## BaMgAl$_2$Si [Imm2, orthorhombic]
hybrid DFT (HSE06) results
density of states within about 0.2 eV of the Fermi energy: 0.203 states/eV per atom

## HfSn$_2$GeO$_8$ [C2/m, monoclinic]
PET-OMAD-S (machine-learned potential) results
remark: without LO-TO splitting
highest-frequency Γ mode without LO–TO splitting: 757 cm^-1

## Cs$_2$Al$_2$P$_2$S [C2/m, monoclinic], ε$_{biax}$ = +2% in the (001) plane
PBEsol+D3(BJ) results
E$_{strained}$ − E$_{unstrained}$: 5.248 meV atom⁻¹
mean in-plane normal stress in the tension-positive convention: 1.591 GPa

## MgMn3SeTe3 [C2]
DFT-PBEsol results
magnetic moment per atom: 0.00 μB/atom

## MnPd2O6 [P-31m]
r²SCAN+rVV10 results
directional harmonic mean hole mass ⟨1/m$_h$*⟩⁻¹: 3.065 m_0
largest single-site spin moment (m$_{max}$): 2.683 μB

## stannite-type copper zinc germanium sulfide, under uniaxial strain of +2.4% in the [001] direction, other dimensions fixed
hybrid DFT (HSE06) results
theoretical energy gap: 1.64 eV
expt.: unstrained Cu2ZnGeS4 (stannite, I-42m): band gap = 2.25 eV (300 K, direct)

## Zr$_2$Ta$_2$Cu [I4/mmm, tetragonal]
PET-OMAD-S (machine-learned potential) results
lowest optical phonon frequency at Γ (imaginary shown as negative): 89.43 cm^-1

## Zr$_3$Mg$_2$ [R$\bar{3}$m, rhombohedral], in the Ti$_3$Mg$_2$ lattice
hybrid DFT (HSE06) results
density of states within about 0.2 eV of the Fermi energy: 0.835 states/eV per atom

## As2Se3 [P-3m1], at 2 GPa
rev-vdW-DF2 results
V/N: 22.6 Å³/atom
expt.: As2Se3 (P21/c) at ambient pressure: volume = 25.62 Å³/atom (diffraction)

## Sc$_4$ZrTi$_3$In$_4$ [C2/m, monoclinic]
DFT (r2SCAN) results
avg. distance from Zr to its 14 NNs: 3.226 Å
avg. distance from Ti to its 14 NNs: 3.201 Å

## CsBiO$_2$ [C2/c, monoclinic]
r²SCAN+D3(BJ) results
highest Gamma-point phonon wavenumber of the calculated cell: 566.0 cm^-1

## Si$_5$C$_3$ [Amm2, orthorhombic], pressurized to 4 GPa
hybrid DFT (HSE06) results
theoretical energy gap: 0.00 eV

## TiVC [P4/nmm, tetragonal]
hybrid DFT (HSE06) results
E$_f$: -0.69 eV atom⁻¹

## GaAlN$_2$ [P4/mmm, tetragonal], (100)-plane biaxial strain: +2%, cell clamped out of plane
DFT (r2SCAN) results
E$_{strained}$ − E$_{unstrained}$: 14.21 meV atom⁻¹
mean in-plane normal stress in the tension-positive convention: 12.47 GPa

## CuBS2 [I-42d]
DFT-PBEsol results
theoretical energy gap: 1.63 eV
expt.: optical gap = 3.61 eV (at an unstated temperature, by diffuse reflectance, on a powder)

## TaPtAl [F$\bar{4}$3m, cubic]
DFT-PBEsol results
remark: doubtful
direction-averaged optical dielectric constant: 23.33
mean long-wavelength refractive index: 4.830

## RbTaAs$_2$ [I$\bar{4}$2d, tetragonal]
DFT (r2SCAN) results
effective mass of electrons: 0.54 m_0

## GeSb$_2$Se$_4$ [R$\bar{3}$m, rhombohedral]
HISS+SOC results
theoretical E$_g$^dir: 0.446 eV

## Ca6AgAuAl4 [I4/mmm]
DFT-PBEsol results
V/N: 24.3 Å³/atom

## In$_2$Ga$_2$S$_5$Se [C2, monoclinic]
hybrid DFT (HSE06) results
E$_f$: -0.58 eV atom⁻¹

## YScP$_2$ [R$\bar{3}$m, rhombohedral]
DFT-PBEsol results
E$_f$: -1.61 eV atom⁻¹

## TaVSn$_2$ [I4mm, tetragonal], pressurized to 3 GPa
DFT (LDA) results
V/N: 19.5 Å³/atom

## Hf$_3$NbPd$_8$ [Immm, orthorhombic]
DFT-PBEsol results
density of states within about 0.4 eV of the Fermi energy: 0.528 states/eV per atom

## Nb$_2$Pd [Fmmm, orthorhombic], ε$_{biax}$ = -1% in the (100) plane
rev-vdW-DF2 results
density of states within about 0.2 eV of the Fermi energy: 0.698 states/eV per atom
average electron speed at the Fermi level: 5.063 10⁵ m/s
E$_{strained}$ − E$_{unstrained}$: 1.530 meV atom⁻¹
mean in-plane normal stress in the tension-positive convention: -1.459 GPa